DFT results

- La3BS6 (Cmc21, No. 36): r2SCAN (remark: without LO-TO splitting) highest-frequency Γ mode without LO–TO splitting 587 cm⁻¹
- M'-yttrium tantalate: r2SCAN (remark: without LO-TO splitting) highest-frequency Γ mode without LO–TO splitting 815 cm⁻¹; vs observed: highest zone-centre phonon = 818 cm⁻¹ (M' (modified monoclinic), powder, Raman-active modes only, Raman spectroscopy)
- CaAg2TiF8 (P2/m): r2SCAN (remark: has imaginary modes; without LO-TO splitting) highest-frequency Γ mode without LO–TO splitting 586 cm⁻¹
- Ce2RhIn8 (P4/mmm, No. 123): r2SCAN (remark: without LO-TO splitting) highest-frequency Γ mode without LO–TO splitting 179 cm⁻¹
- Pb3(SeO3)2I2 (C2/c, No. 15): r2SCAN (remark: without LO-TO splitting) highest-frequency Γ mode without LO–TO splitting 801 cm⁻¹
- Ba2PrRuO6 (Fm-3m, No. 225): r2SCAN (remark: has imaginary modes; without LO-TO splitting) highest-frequency Γ mode without LO–TO splitting 775 cm⁻¹
- ScGa2AlO6 (C2/c, No. 15): r2SCAN (remark: without LO-TO splitting) highest-frequency Γ mode without LO–TO splitting 775 cm⁻¹
- β-osmium tetraphosphide: r2SCAN (remark: without LO-TO splitting) highest-frequency Γ mode without LO–TO splitting 543 cm⁻¹
- Na2ZnGeO4 (Pc, No. 7): r2SCAN (remark: without LO-TO splitting) highest-frequency Γ mode without LO–TO splitting 776 cm⁻¹
- ThCr2Si2-type BaRh2As2 (I4/mmm): r2SCAN (remark: without LO-TO splitting) highest-frequency Γ mode without LO–TO splitting 244 cm⁻¹
- Cs2BeCrS4 (Fddd, No. 70): r2SCAN+rVV10 (remark: without LO-TO splitting) highest-frequency Γ mode without LO–TO splitting 550 cm⁻¹
- CdAs2 (cadmium diarsenide) (Pna21, No. 33): r2SCAN+rVV10 (remark: without LO-TO splitting) highest-frequency Γ mode without LO–TO splitting 265 cm⁻¹
- SnSe2 (tin diselenide) (I-42d, No. 122): r2SCAN+rVV10 (remark: without LO-TO splitting) highest-frequency Γ mode without LO–TO splitting 244 cm⁻¹
- CuSeO4 (copper selenate) (P21/m, No. 11): r2SCAN (remark: without LO-TO splitting) highest-frequency Γ mode without LO–TO splitting 887 cm⁻¹
- Cd3TeSe2 (Fdd2): r2SCAN+rVV10 (remark: without LO-TO splitting) highest-frequency Γ mode without LO–TO splitting 196 cm⁻¹
- CdMn7O12 (Im-3): r2SCAN+U (remark: without LO-TO splitting) highest-frequency Γ mode without LO–TO splitting 593 cm⁻¹
- InAsS3 (Pnma, No. 62): r2SCAN+rVV10 (remark: without LO-TO splitting) highest-frequency Γ mode without LO–TO splitting 364 cm⁻¹
- Rb2SnSbH (P21/m): r2SCAN+rVV10 (remark: without LO-TO splitting) highest-frequency Γ mode without LO–TO splitting 1436 cm⁻¹
- BaLaAgTeS2 (Cmcm, No. 63): r2SCAN+rVV10 (remark: without LO-TO splitting) highest-frequency Γ mode without LO–TO splitting 248 cm⁻¹
- Ba3CuNb2O9 (barium copper niobate) (C2/m, No. 12): r2SCAN (remark: without LO-TO splitting) highest-frequency Γ mode without LO–TO splitting 787 cm⁻¹
- Sr5Ge2N6 (C2/c, No. 15): r2SCAN (remark: without LO-TO splitting) highest-frequency Γ mode without LO–TO splitting 720 cm⁻¹
- SrZnSbF (P4/nmm, No. 129): r2SCAN (remark: without LO-TO splitting) highest-frequency Γ mode without LO–TO splitting 263 cm⁻¹
- Cu4SiP8 (I41/a, No. 88): r2SCAN (remark: without LO-TO splitting) highest-frequency Γ mode without LO–TO splitting 514 cm⁻¹
- CaBi2O5 (Cmcm, No. 63): r2SCAN (remark: has imaginary modes; without LO-TO splitting) highest-frequency Γ mode without LO–TO splitting 572 cm⁻¹
- marcasite-type ruthenium diantimonide: r2SCAN (remark: without LO-TO splitting) highest-frequency Γ mode without LO–TO splitting 243 cm⁻¹
- CsRe(H3PO4)(HPO4)2 (P-1, No. 2): r2SCAN (remark: without LO-TO splitting) highest-frequency Γ mode without LO–TO splitting 3329 cm⁻¹
- CaSn2O4 (Imma): r2SCAN (remark: without LO-TO splitting) highest-frequency Γ mode without LO–TO splitting 606 cm⁻¹
- SrV4O10 (P-1, No. 2): r2SCAN+U (remark: without LO-TO splitting) highest-frequency Γ mode without LO–TO splitting 1030 cm⁻¹
- CsCuCl3 (P6122): r2SCAN+rVV10 (remark: without LO-TO splitting) highest-frequency Γ mode without LO–TO splitting 294 cm⁻¹; vs observed: highest zone-centre phonon = 292 cm⁻¹ (the highest Raman line between 100 and 320 cm⁻¹, at 9.2 K, by Raman spectroscopy, on a powder)
- NASICON-type TlTi2(PO4)3: r2SCAN (remark: without LO-TO splitting) highest-frequency Γ mode without LO–TO splitting 1218 cm⁻¹
- InF (indium monofluoride) (P4/nmm, No. 129): r2SCAN+rVV10 (remark: has imaginary modes; without LO-TO splitting) highest-frequency Γ mode without LO–TO splitting 261 cm⁻¹
- Cd(OH)2 (cadmium hydroxide) (Cm, No. 8): r2SCAN (remark: without LO-TO splitting) highest-frequency Γ mode without LO–TO splitting 3775 cm⁻¹; vs observed: Cd(OH)2 (P-3m1): highest zone-centre phonon = 3607 cm⁻¹ (powder, infrared absorption)